Calculated properties

Sr2CrRuO6 (R-3, #148), double counting: following, kelvin: 600 / PBEsol+DMFT at 600 K, paramagnetic / paramagnet's gap by DMFT 1.2 eV / paramagnet's largest lasting local moment along one axis by DMFT 2.8 μB / largest instantaneous local moment along one axis by DMFT 3.01 μB
AcBi2NiNpO9 (P21, #4) / r2SCAN+U / magnetic moment 0.0 μB/atom
LiScS2 (R-3m) / HSE06 / computed band gap 2.5 eV
BC6 (R-3) / r2SCAN / density 3.29 g/cm³ / energy above competing phases 267 meV/atom / cohesive energy 7.17 eV/atom
NbCo2Zn (Fm-3m, #225) / r2SCAN / formation energy -0.2 eV/atom
Mn2F5 (Pc) / r2SCAN+U+rVV10 / computed band gap 1.6 eV
Nb3W17 (R3m, #160) / r2SCAN / bulk modulus 298 GPa
MoSCl3 (C2/c) / PBE / density 2.72 g/cm³ / energy above competing phases 15 meV/atom / cohesive energy 3.56 eV/atom
Ca5Pt2Sn (I4/mcm) / PBE / density 5.25 g/cm³ / energy above competing phases -20 meV/atom / cohesive energy 3.77 eV/atom / states at Fermi level 0.52 per eV per atom
TcBr3 (technetium(III) bromide) (R-3c, #167) / r2SCAN+rVV10 / volume 24 Å³/atom [measured: TcBr3 (Pmmn): volume 26.39 Å³/atom (149 K, diffraction)]
monoclinic nickel(II) tungstate / r2SCAN+U / computed band gap 3.0 eV [measured: band gap 2.97 eV (wolframite)]
PO2 (C2, #5) / PBE / formation energy -1.8 eV/atom
Ra3Mn4O9 (P-6m2, #187) / r2SCAN+U / volume 14 Å³/atom
IrSeBr (C2/m, #12) / r2SCAN+D4 / computed band gap 1.0 eV
CuZrTi2S6 (R-3, #148) / r2SCAN / magnetic moment 0.0 μB/atom
CdMn3S4 (I-42m, #121) / r2SCAN / formation energy -1.0 eV/atom